First-principles data

Compound	Symmetry	Case	measured	Functional	Remark	Result
NiSn	P63/mmc	-	volume = 18.18 Å³/atom (diffraction)	PET-OMat-S (machine-learned potential)	-	atomic volume 17.4 Å³/atom
hexagonal Nb3S4	P6_3/m	P substitutional on S (P_S) (6-fold site), site fraction 1/16	-	r2SCAN+D3(BJ)-ATM	-	mean density of states in a window of roughly ±0.4 eV centred on E_F 0.377 states/eV per atom
HfZr5Au2N2	I4/mmm	-	-	DFT-r2SCAN	-	B_0 172 GPa
triclinic SrAg8Ga4	P-1	Li substitutional on Ag (Li_Ag) (10-fold site), site fraction 1/16	-	DFT-PBEsol	-	substitution energy -0.46 eV
Ir3Rh5	Pmm2	neutral Rh vacancy (site 2 of 4), 32-atom cell, Rh-rich	-	r2SCAN+D3(BJ)+SOC	doubtful: it includes the strain energy of another functional's geometry	formation enthalpy 2.05 eV
BaZnSeS	P2/m	-	-	MGGAC	-	calculated energy gap 3.15 eV
Nb2WMo	F-43m	-	-	SevenNet-0 (machine-learned potential)	without LO-TO splitting	highest phonon wavenumber at q = 0 (without LO–TO splitting) 171 cm-1
tetragonal MnPd5As	P4/mmm	neutral Mn interstitial (Mn_i), 28-atom cell, μ_i = μ_i(pure element)	-	r2SCAN+rVV10	-	formation enthalpy -0.12 eV
hexagonal EuAgP	P6_3/mmc	Sb substitutional on P (Sb_P), site fraction 1/8	-	DFT-r2SCAN	-	substitution energy 0.44 eV
rhombohedral Ta7Cr6	R-3m	(10-11) face, film 8.4 angstroms in thickness	-	DFT-PBEsol	-	E_surf 3.29 J/m2
monoclinic Sc2MnFeCGe2	Cm	(010) face, film 3.7 angstroms in thickness	-	DFT-PBEsol	-	E_surf 2.08 J/m2
monoclinic In5N3P2	Cm	Hg substitutional on In (Hg_In) (site 3 of 5), site fraction 1/15	-	DFT-PBEsol	-	mean density of states in a window of roughly ±0.4 eV centred on E_F 0.130 states/eV per atom
rhombohedral Na2LiWO3F3	R3	-	-	DFT-PBEsol	-	heat of formation -2.54 eV/atom
monoclinic Zn2Sn2PSb3	C2	Ga substitutional on Zn (Ga_Zn), site fraction 1/8	-	DFT-r2SCAN	doubtful	substitution energy 0.41 eV
NaAlP2Se6	-	As substitutional on P (As_P) in a sheet, doped with 12.5% arsenic	-	MS0	-	E_vac − E_CBM 3.82 eV
tetragonal lutetium pyrosilicate	P4_12_12	neutral vacancy on the O sublattice (V_O) (site 4 of 4), 44-atom cell, μ_i = μ_i(pure element)	-	r2SCAN+D4	doubtful: it includes the strain energy of another functional's geometry	formation enthalpy 6.26 eV